Bi₂AgCoY₂ (space group R3m), biaxial ε∥ = -1%, (0001) plane; PBEsol; a: 4.598 angstrom; lattice constant c: 22.88 angstrom; density ρ: 9.068 g/cm3; average nearest-neighbor distance: 2.736 angstrom; shortest bond length from Ag to its first coordination sphere: 2.878 angstrom; longest Ag–X distance (X = first-shell neighbor): 2.990 angstrom
WTiO4 (space group Cmmm); PET-OMAD-S (machine-learned potential); lowest zone-centre optic mode frequency (negative when imaginary): 106.2 cm^-1
HNiO₂ (space group Cmcm); PBEsol; volume per atom: 7.7 Å3/atom
vanadium disulfide, atomically thin sheet, in-plane uniaxial ε = +3%, ⊥ shortest lattice translation, other dimensions kept constant; revPBE; electron work function: 5.53 eV
Al₂NbTi₃C₂ (space group P6̄m2); PBE; calculated band-gap energy: 0.00 eV
Hf₂SSe₂Te (space group P3m1); PBE+D3(BJ); volume per atom: 24.5 Å3/atom
AlScLa₂O₆ (space group P4/mmm); PBE; density ρ: 6.014 g/cm3; average nearest-neighbor distance: 2.089 angstrom; a: 3.971 angstrom; lattice constant c: 7.805 angstrom; mean distance between the scandium site and the 6 closest atoms: 2.015 angstrom
NbTaN₂ (space group P6̄m2); PET-MAD-S 1.6 (machine-learned potential); GH: 219.3 GPa; E_VRH: 522.8 GPa; elastic stiffness c11: 545.4 GPa; elastic stiffness c12: 148.7 GPa; elastic stiffness c13: 108.8 GPa; elastic stiffness c33: 732.0 GPa
AuPd₆Fe (space group P4/mmm), biaxial ε∥ = +1.5%, (110) plane; PBEsol; mean density of states in a window of roughly ±0.2 eV centred on EF: 1.018 states/eV per atom; spin polarization ratio near the Fermi energy: -27.58 %; maximum atom-resolved spin moment: 3.373 Bohr magnetons
NiPd₂B₃ (space group Cmcm), +2% uniaxial strain parallel to [010]; r²SCAN; mean density of states in a window of roughly ±0.4 eV centred on EF: 0.287 states/eV per atom
ZrHfS₂Se₂ (space group Pm), +0.8% uniaxial strain parallel to [010]; PET-OMat-S+D3(BJ) (machine-learned potential) (remark: without LO-TO splitting); highest phonon wavenumber at q = 0 (without LO–TO splitting): 308 cm^-1
Bi4Sb2Te9 (space group C2/m), +4.5% biaxial strain in the (001) plane, other dimensions held; PET-OMat-S+D3(BJ) (machine-learned potential); elastic strain energy: 33.10 meV/atom; mean in-plane stress σ∥ (positive = tensile): 3.141 GPa
ZnMgO₂ (space group P6̄m2), +0.8% uniaxial strain parallel to [0001]; revPBE+D3(BJ) (remark: without LO-TO splitting); highest phonon wavenumber at q = 0 (without LO–TO splitting): 526 cm^-1
AlGaN₂ (space group P3m1), biaxial ε∥ = -1%, (0001) plane; HSE06@PBE; calculated lowest direct bandgap: 3.775 eV
4H-germanium, strained +2.25% in shear between [11̄00] and [0001]; LDA (remark: doubtful: so small a gap may close between the k-points); calculated band-gap energy: 0.06 eV
Al₃Nb₂Hf₃ (space group P6₃/mcm); MACE-MPA-0 (machine-learned potential); volume per atom: 18.8 Å3/atom
Sn₂SrSb₂ (space group P3̄m1); r²SCAN; formation enthalpy: -0.32 eV per atom
beta-titanium; PBE; density ρ: 4.620 g/cm3; average nearest-neighbor distance: 2.817 angstrom; a: 3.252 angstrom; mean distance between the titanium site and the 8 closest atoms: 2.817 angstrom; vs experiment: density = 4.32 g/cm³ (β, high-temperature phase, measurement temperature unclear), a = 3.32 Å (β, bcc, above 880 C)
half-Heusler titanium cobalt antimonide (space group F4̄3m), at 6 GPa; MACE-MPA-0 (machine-learned potential) (remark: without LO-TO splitting); highest phonon wavenumber at q = 0 (without LO–TO splitting): 247 cm^-1; vs experiment: TiCoSb (half-Heusler, F-43m) at ambient pressure: highest zone-centre phonon = 264 cm⁻¹ (300 K, Raman spectroscopy)
NbIn₂SbO₈ (space group Cm); r²SCAN (remark: doubtful); directionally averaged hole effective mass (harmonic mean): 6.181 m_0
ZnCd₃Te₂Se₂ (space group Pm); PBEsol; shortest bond length from Se to its first coordination sphere: 2.450 angstrom; longest Se–X distance (X = first-shell neighbor): 2.660 angstrom
PtCoNi2Si4 (space group Pm); PET-OMat-S (machine-learned potential); GH: 76.92 GPa; E_VRH: 201.3 GPa
β-silicon nitride (space group P6₃/m), biaxial ε∥ = +1%, (101̄0) plane; PET-MAD-S 1.6 (machine-learned potential); volume per atom: 10.5 Å3/atom; vs experiment: unstrained Si3N4 (P63/m): volume = 10.39 Å³/atom (200 K, diffraction)
potassium trisulfide (space group Cmc2₁), +3% (001) biaxial strain, out-of-plane dimension fixed; r2SCAN+D3(BJ)-ATM; εs: 7.0